First-principles data

When Re2 Se3 Te1 (P3m1, #156) is calculated with TPSS, the calculated band gap E$_g$ is 0.0 eV.

When tantalum dioxide (TaO$_2$) (P$\bar{3}$m1, #164) is calculated with HSE06+D3(BJ), the calculated band gap E$_g$ is 0.0 eV. When TaO2 (P42/mnm) is measured, the band gap is 0.3 eV (film, spectroscopic ellipsometry).

We ran PBEsol on V6GaPt (Pm-3) and found that its calculated band gap E$_g$ is 0.0 eV.

When Cd1 Na1 P1 S4 (I$\bar{4}$, #82) is calculated with GW (G0W0@HSE06), the calculated band gap E$_g$ is 4.8 eV.

When TaRu (P4/mmm) is calculated with HSEsol, the calculated band gap E$_g$ is 0.0 eV.

We ran HSE06 on Se5 Sn3 Te1 Zn3 (P4mm, #99) and found that its calculated band gap E$_g$ is 0.0 eV.

We ran PBEsol on ZnInGaSnN4 (Pm) and found that its calculated band gap E$_g$ is 0.0 eV.

When Sn4N (Cmce) is calculated with GAM, the calculated band gap E$_g$ is 0.0 eV.

We ran rSCAN on Zr4S2Se5Te (P3m1) (-1.5% biaxial strain in the (0001) plane) and found that its calculated band gap E$_g$ is 0.0 eV.

When Ag$_2$CuInS$_4$ (silver copper indium sulfide) (Fmm2, #42) is calculated with PBEsol+DMFT, the calculated band gap E$_g$ is 0.0 eV.

We ran HSE06@PBE on tetragonal TlInTe2 (I4/mcm) (-3% biaxial strain in the (100) plane) and found that its calculated band gap E$_g$ is 1.0 eV. As measured, unstrained TlInTe2 (I4/mcm) has a band gap of 0.86 eV (indirect).

We ran LAK on La6SiPb2 (Amm2) and found that its calculated band gap E$_g$ is 0.0 eV.

We ran PBEsol on Al2 In2 N1 P3 (Pmm2, #25) and found that its calculated band gap E$_g$ is 0.2 eV.

When Zr6C2N (P-31m) is calculated with HSE06, the calculated band gap E$_g$ is 0.0 eV.

When Na2SrO2 (P-3m1) is calculated with HSE06, the calculated band gap E$_g$ is 4.2 eV.

We ran r²SCAN on Al3 O2 S1 Y9 (P$\bar{3}$m1, #164) and found that its calculated band gap E$_g$ is 0.0 eV.